According to r²SCAN+D3(BJ), the (001) surface of Na3ScF6 (space group P21/c) (12.2 Å film) has an EA of 0.64 eV.
At the LDA level, an ordered PbS0.75Se0.25(010) slab (space group #11) (d_slab = 8.4 Å) shows an EA of 3.70 eV.
At the MS2 level, an ordered Mg0.2Cd0.2Zn0.6Te(100) slab (space group #44) (d_slab = 8.8 Å) shows an EA of 3.46 eV.
At the HSE06 level, a Sc2BiSbO8(010) slab (space group #65) (d_slab = 3.5 Å) shows an EA of 4.91 eV.
At the LDA level, a 2D sheet of TaO2I (space group #63) (layer number N = 1) shows an EA of 5.14 eV.
At the HSE06 level, a Rb2LiRhH6(11-20) slab (space group #164) (d_slab = 5.9 Å) shows an EA of 1.20 eV.
At the r2SCAN level, a Cs2PtH4(100) slab (space group #136) (d_slab = 6.1 Å) shows an EA of 0.84 eV.
At the HSE06 level, a Sc4GeTe4(110) slab (space group #12) (d_slab = 11.3 Å) shows an EA of 4.09 eV.
At the r2SCAN level, the (100) surface of SrScIn (space group P4/nmm) (4.9 Å film) shows an EA of 2.42 eV.
According to HSE06, a CaYSe2F(100) slab (space group #129) (d_slab = 5.9 Å) (remark: doubtful: the cell's symmetry or starting geometry may have kept it from a lower structure) has an EA of 4.65 eV.
At the r2SCAN level, the (11-20) surface of NaFeO6I (space group P312) (5.0 Å film) shows an EA of 5.53 eV.
At the PBEsol+D3(BJ) level, a KP(100) slab (space group #19) (d_slab = 15.0 Å) shows an EA of 2.41 eV.
At the HSE06 level, the (100) surface of ScTaCo2Bi2 (space group Pmn21) (8.6 Å film) shows an EA of 3.71 eV.
At the r2SCAN level, a TiMo2SiC4(11-20) slab (space group #156) (d_slab = 8.3 Å) shows an EA of 4.09 eV.
According to r2SCAN, a SnSi2Ge3(110) slab (space group #36) (7.9 Å thick hydrogen-passivated film) has an EA of 3.16 eV.
At the HISS level, a 2D sheet of SrMgBiI (space group #166) (2L) shows an EA of 3.42 eV.
At the LDA level, a 2D sheet of ordered ZrS1.5Se0.5 (space group #31) (4L) (remark: doubtful) shows an EA of 5.72 eV.
At the HSE06@PBE level, a wurtzite CdSe(10-10) slab (d_slab = 3.7 Å) shows an EA of 3.65 eV. In the lab, CdSe (P63mc) shows an electron affinity of 4.95 eV (approximate value).
At the SOGGA level, a BiGaSe3(110) slab (space group #11) (d_slab = 13.9 Å) shows an EA of 4.59 eV.
At the BEEF-vdW level, a sheet of Ca2MnI6 (space group R-3) (2 layers) shows an EA of 4.25 eV.
According to HSE06, an ordered Mg0.5Zn0.5S(110) slab (space group #122) (d_slab = 7.8 Å) has an EA of 2.97 eV.
At the r2SCAN level, a LaPtAs(110) slab (space group #109) (d_slab = 7.4 Å) shows an EA of 3.46 eV.
At the HISS+SOC level, a K2PdF3Br(010) slab (space group #38) (d_slab = 9.9 Å) shows an EA of 2.96 eV.
At the r²SCAN+rVV10 level, a sheet of SnSe (space group P21/m) (1 layer) (remark: doubtful: the cells may differ in a second way, such as a distortion that only some of them made, so their differences needn't come from the stated change) shows an EA of 3.27 eV. Experiment gives SnSe (orthorhombic (GeS-type, Pnma)) an electron affinity of 4.03 eV ((100) face, photoemission plus optical absorption).
At the r2SCAN level, a neutral missing S atom in a sheet of PtS2 (36 atoms per supercell) (remark: doubtful) shows an EA of 5.07 eV.
At the PBEsol level, a Pb2CdSTe2(10-10) slab (space group #164) (d_slab = 11.3 Å) shows an EA of 4.32 eV.
According to HSE06, a VMoF6(10-10) slab (space group #148) (d_slab = 7.4 Å) has an EA of 5.91 eV.
According to optB88-vdW, a slab model of the (11-20) surface of BaZnGe (~9 Å thick) has an EA of 2.55 eV.
According to PBEsol, the (010) surface of baddeleyite-type TiO2 (space group P21/c) (9.7 Å film) has an EA of 2.18 eV. Experiment gives TiO2 (phase not stated) an electron affinity of 3.9 eV.
According to LDA, the (11-20) surface of BeZn2SeTe2 (space group P3m1) (8.2 Å film) has an EA of 3.78 eV.
At the HSE06 level, the (100) surface of CaB2C2 (space group I4/mcm) (8.0 Å film) shows an EA of 3.11 eV.
According to PBEsol, a FrGaS2(100) slab (space group #15) (d_slab = 10.3 Å) has an EA of 2.56 eV.